Simulation summary

When rhombohedral Ge3InGaTe6 in R3m, rhombohedral is calculated with HSE06, the calculated bandgap is 0.00 eV.
We ran HSE06 on monoclinic CaAs2O6 in C2/m, monoclinic and found that its calculated bandgap is 5.12 eV.
When trigonal TaSnSSe3 in P3m1, trigonal (+3% shear strain between [11-20] and [1-100]) is calculated with HSE06+D3(BJ), the calculated bandgap is 0.00 eV.
We ran WC on hexagonal Ti6InSb2 in P-62m, hexagonal and found that its calculated bandgap is 0.00 eV.
When monoclinic CaOBr in C2/m, monoclinic is calculated with HSE06+D3(BJ), the calculated bandgap is 4.86 eV.
We ran PBE0 on tetragonal ordered Hf0.5Ti0.5SiS4 in I-4m2, tetragonal (-0.75% uniaxial strain along [100]) and found that its calculated bandgap is 2.55 eV.
When NiAuIn in Imma is calculated with HISS, the calculated bandgap is 0.00 eV.
When L12 Fe3Ge (-0.8% biaxial strain in the (001) plane) is calculated with HSE06, the calculated bandgap is 0.00 eV.
We ran HISS on chalcopyrite AgInTe2 and found that its calculated bandgap is 1.39 eV. In the lab, it shows a band gap of 0.95 eV (photoconductivity).
When monoclinic ordered In0.25Al0.75P0.5Sb0.5 in Cm, monoclinic is calculated with PBEsol, the calculated bandgap is 0.91 eV.
When rhombohedral Ba2SrMn2O8 in R-3m, rhombohedral (+0.75% biaxial strain in the (0001) plane) is calculated with HSE12, the calculated bandgap is 4.04 eV.
When trigonal GaAl2P2As in P3m1, trigonal (-1% uniaxial strain along [11-20]) is calculated with ωB97X, the calculated bandgap is 6.54 eV.
When trigonal ordered In0.5Al0.5P0.25Sb0.75 in P3m1, trigonal is calculated with CAM-B3LYP, the calculated bandgap is 2.54 eV.
When ZrO2 in Pca21 is calculated with GLLB-SC, the calculated bandgap is 7.01 eV. When ZrO2 (phase not stated) is measured, the band gap is 5.8 eV (indirect).
We ran SCAN on tetragonal Ag2Au in I4/mmm, tetragonal (+2% biaxial strain in the (001) plane) and found that its calculated bandgap is 0.00 eV.
When hexagonal Hf4ZnAlC2 in P-6m2, hexagonal is calculated with HSE06, the calculated bandgap is 0.00 eV.